## ZrBi₂SrO₆ (space group R3, rhombohedral)
r2SCAN meta-GGA results
remark: doubtful: the cell is unstable against strain in DFT
single-crystal elastic constant C11: 118.6 GPa
single-crystal elastic constant C12: 110.4 GPa
single-crystal elastic constant C13: 39.54 GPa
single-crystal elastic constant C33: 85.96 GPa
single-crystal elastic constant C44: 23.55 GPa

## AgScRb₂F₆ (space group R-3, rhombohedral), neutral Sc-on-Ag antisite, cell size N_atoms = 40
DFT (PBEsol) results
remark: doubtful: the moment doesn't fit the electron count, so bands are partly filled on this k-mesh
cell spin magnetic moment: 0.594 μB
largest local spin magnetic moment μ_spin: 0.457 μB

## V2Pd3 (space group I4/mmm), (110) surface, 5.7 Å film
DFT (PBEsol) results
surface energy: 2.35 J m-2

## Ca3Zn2As4 (space group C2/m), (010) surface, 4.1 Å film
HSE06 hybrid DFT results
VBM depth below vacuum: 4.08 eV

## Mn3ReAu4Ga8 (space group Fmm2)
r2SCAN meta-GGA results
total magnetic moment per atom: 0.60 μB/atom

## alpha-Ta₂SrO₆
r²SCAN+D3(BJ)-ATM results
computed largest E_g near the Fermi energy: 3.856 eV
computed HOMO-LUMO energy gap ΔE_HL: 3.856 eV
lab value: band gap 4.4 eV (powder, diffuse-reflection absorption spectroscopy)

## cubic Laves phase Pt₂Pu, Zn-for-Pt substitution, 1/16 substitution
DFT (PBEsol) results
DOS near E_F (about ±0.4 eV): 2.129 states/eV per atom
spin polarization ratio near the Fermi energy: 82.92 %
cell spin magnetic moment: 42.25 μB
largest local spin magnetic moment μ_spin: 5.029 μB

## La4YSe5 (space group I4/m)
DFT (PBEsol) results
E_form: -1.99 eV/atom

## ZrCaO₃ (space group Cmcm, orthorhombic), (010) facet, 5.2-Å-thick slab
HISS results
electron affinity (EA): 1.15 eV

## Sc3Sb2S (space group P-3m1), (10-10) surface, 13.6 Å film
SevenNet-l3i5 (machine-learned potential) results
surface energy: 1.05 J m-2

## ZnBaOS (space group Pca2₁, orthorhombic), (100) facet, 6.2-Å-thick slab
HSEsol results
VBM depth below vacuum: 4.86 eV

## Sn₂Al₃CoY₃ (space group P-62m, hexagonal)
DFT-LDA results
DOS near E_F (about ±0.2 eV): 0.373 states/eV per atom

## Rb2MgCrH6 (space group P-3m1)
SevenNet-l3i5 (machine-learned potential) results
incompressibility: 13 GPa

## CdBeGe₂P₄ (space group I-4, tetragonal), Sn-for-Ge substitution (site 1 of 2), 1/10 substitution
N12-SX results
computed largest E_g near the Fermi energy: 1.928 eV
computed HOMO-LUMO energy gap ΔE_HL: 1.928 eV

## ordered In₀.₈₇₅Al₀.₁₂₅P₀.₂₅Sb₀.₇₅ (space group Pm, monoclinic), Ti-for-In substitution (site 3 of 7), 1/14 substitution
r2SCAN meta-GGA results
lattice parameter a: 8.939 Å
lattice parameter b: 4.466 Å
lattice parameter c: 12.70 Å
average distance from the impurity site to the 4 nearest atoms: 2.684 Å
volume change per atom: -0.820 %

## PtCoNi2Si2 (space group P4mm)
r2SCAN meta-GGA results
computed band gap E_g: 0.00 eV